Simulation summary

r2SCAN meta-GGA run on CrTi4N5 [I4/mmm, No. 139] finished: bulk elastic modulus = 287 GPa
r²SCAN+U run on Co2As2O5 [P-1, No. 2] finished: bulk elastic modulus = 47 GPa
r²SCAN+rVV10 run on MgCdSe2 [Pna21] finished: bulk elastic modulus = 52 GPa
r2SCAN meta-GGA run on YPt2Au3 [P-62m, No. 189] finished: bulk elastic modulus = 112 GPa
r²SCAN+rVV10 run on Sc4C3 [I-43d, No. 220] finished: bulk elastic modulus = 122 GPa; vs experiment: bulk modulus 157 GPa
r2SCAN meta-GGA run on Hf3B4 [Immm] finished: bulk elastic modulus = 223 GPa
r²SCAN+U run on Sr2Cu(PO4)2 [C2/m, No. 12] finished: bulk elastic modulus = 74 GPa
DFT (PBEsol) run on Ga4BiSb3 [P-43m, No. 215] finished: bulk elastic modulus = 49 GPa
DFT (PBEsol) run on Sr7In3O2 [Cmmm, No. 65] finished: bulk elastic modulus = 40 GPa
r2SCAN meta-GGA run on Pd5Ge [C2/m, No. 12] finished: bulk elastic modulus = 170 GPa
r²SCAN+U+rVV10 run on orthorhombic thulium orthoferrite finished: bulk elastic modulus = 206 GPa
r2SCAN meta-GGA run on InAl2F9 [P-3c1, No. 165] finished: bulk elastic modulus = 37 GPa
r2SCAN meta-GGA run on Zr2Mo2C3 [R-3m, No. 166] finished: bulk elastic modulus = 251 GPa
r2SCAN meta-GGA run on V4Ru5Zn [R-3m, No. 166] finished: bulk elastic modulus = 254 GPa
r²SCAN+rVV10 run on CsAgSn3 [I4mm, No. 107] finished: bulk elastic modulus = 40 GPa
r²SCAN+rVV10 run on Cd4ZnTe5 [I-4, No. 82] finished: bulk elastic modulus = 44 GPa
r²SCAN+rVV10 run on TeSe3O [P1, No. 1] finished: bulk elastic modulus = 15 GPa
r²SCAN+U run on Nd4Ni3MnO12 [P-1] finished: bulk elastic modulus = 173 GPa
r2SCAN meta-GGA run on Nb5SiB2 [I4/mcm, No. 140] finished: bulk elastic modulus = 227 GPa
r²SCAN+U run on Cu3MgFe2O8 [C2/m, No. 12] finished: bulk elastic modulus = 185 GPa
r2SCAN meta-GGA run on V3Ni7 [C2/m, No. 12] finished: bulk elastic modulus = 226 GPa
r2SCAN meta-GGA run on CaLa4Si3O13 [P63, No. 173] finished: bulk elastic modulus = 122 GPa
r2SCAN meta-GGA run on Ba2(CN2)F2 [Cmce, No. 64] finished: bulk elastic modulus = 61 GPa
r²SCAN+rVV10 run on SrPt2As2 [P21/c, No. 14] finished: bulk elastic modulus = 112 GPa